compound; symmetry; case; method; remark; result; lab value
GaNO₄; P3₁21, #152; -; DFT-LDA; -; atomic volume 9.6 Å³ per atom; -
MgGeN2; P3m1; -1.5% biaxial strain in the (0001) plane; DFT (PBEsol); without LO-TO splitting; highest-frequency Γ mode without LO–TO splitting 849 cm-1; -
CuPt-ordered Ga₂PAs; -; pressurized to 1 GPa; DFT-LDA; -; computed energy band gap 1.12 eV; Ga2PAs (alloy, F-43m) at ambient pressure: band gap = 2.0 eV (300 K)
CaMn3Al9; C2/m; -; DFT (PBE); -; heat of formation -0.26 eV per atom; -
La₂YTaO₇; Cmmm, #65; -; HSE06@PBE; -; computed Eg (direct) 4.969 eV; -
La2RuScO6; P4/mmm; -; DFT (PBEsol); -; heat of formation -2.75 eV per atom; -
CdMgSSe; Cm; -; PET-OMat-S (machine-learned potential); -; "VRH shear modulus G 16.60 GPa; Hill-averaged Young's modulus 44.76 GPa; Poisson's ratio from the Hill-averaged bulk and shear moduli 0.348; aggregate compressional wave velocity VP 4.278 km s⁻¹; transverse wave speed cT in a polycrystalline solid 2.067 km s⁻¹; elastic Debye temperature θD 232.1 K"; -
Cu₂TlSe₂; I4/mmm, #139; -; PET-OMat-S (machine-learned potential); -; atomic volume 21.5 Å³ per atom; -
H₂TaNbS₆; R3, #146; -; PBE+D3(BJ); -; "crystallographic density Dx 4.841 g/cc; average nearest-neighbor distance ⟨dNN⟩ 1.964 Å; a-axis length 5.771 Å; lattice parameter c 16.71 Å; average S-site bond length (first coordination sphere) 1.847 Å"; -
In₃AlGaN₂Sb₃; Cm, #8; -; DFT (PBE); -; heat of formation 0.03 eV per atom; -
anatase-type ZrO₂; -; uniaxial strain ε = -1% along [001]; DFT (PBEsol); -; average transverse strain 0.324 %; -
HfSi₃O₈; C2, #5; -; HSE06 hybrid DFT; -; computed Eg (direct) 6.867 eV; -
TiNbO₄; Cmmm, #65; -; r2SCAN meta-GGA; -; density of states within about 0.2 eV of the Fermi energy 0.579 states/eV per atom; -
LaB6; Pm-3m; -; PET-MAD-S 1.6 (machine-learned potential); -; atomic volume 10.4 Å³ per atom; volume = 10.26 Å³/atom (diffraction)
Si5GeSb8; Pm; +2% uniaxial strain along [100]; SCAN; doubtful; density of states within about 0.4 eV of the Fermi energy 0.295 states/eV per atom; -
RuAl; P-6m2; on the lattice of RuIr; DFT (PBE); without LO-TO splitting; highest-frequency Γ mode without LO–TO splitting 301 cm-1; -
Zr₂SiGeO₈; Pmmm, #47; -1% (010) biaxial strain; DFT (PBEsol); -; computed Eg (direct) 1.506 eV; -
In₂Ga₃As₅; Imm2, #44; -1.6% (001) biaxial strain; r2SCAN meta-GGA; -; computed Eg (direct) 0.471 eV; Ga0.6In0.4As (alloy, F-43m): band gap = 0.9 eV (polycrystal, direct, n-type, extrapolated to 0 K, optical absorption)
Pb2FeTaO6; P4/mmm; -; DFT (PBE); doubtful: the average over energy may be far from the value at the Fermi level itself, and can even change the other way; "density of states within about 0.2 eV of the Fermi energy 0.267 states/eV per atom; spin polarization ratio near the Fermi energy -52.48 %"; -
IrBi2; P21/c; -; DFT (PBEsol); -; mean distance d_avg of the 6 nearest atoms from the Ir site 2.731 Å; -
Fe₅Ni₂; C2/m, #12; -; DFT (PBE); -; "shortest Fe–neighbor distance in the first coordination shell 2.429 Å; maximum distance from Fe to its first-shell neighbors 3.026 Å"; -
WO3; Pm-3m; +1.6% biaxial strain in the (110) plane; PBE+rVV10L; -; atomic volume 14.3 Å³ per atom; unstrained WO3 (P21/c): volume = 13.24 Å³/atom (diffraction)
PtGe; F-43m; -; vdW-DF-cx; -; heat of formation 0.02 eV per atom; PtGe (Pnma): formation enthalpy = -91 kJ/mol, or -0.47 eV per atom (by direct synthesis calorimetry)
KLaTi2O6; Amm2; +2% biaxial strain in the (001) plane, other dimensions held; DFT (PBEsol); -; "average nearest-neighbor distance ⟨dNN⟩ 2.071 Å; shortest O–neighbor distance in the first coordination shell 1.901 Å; maximum distance from O to its first-shell neighbors 2.052 Å"; -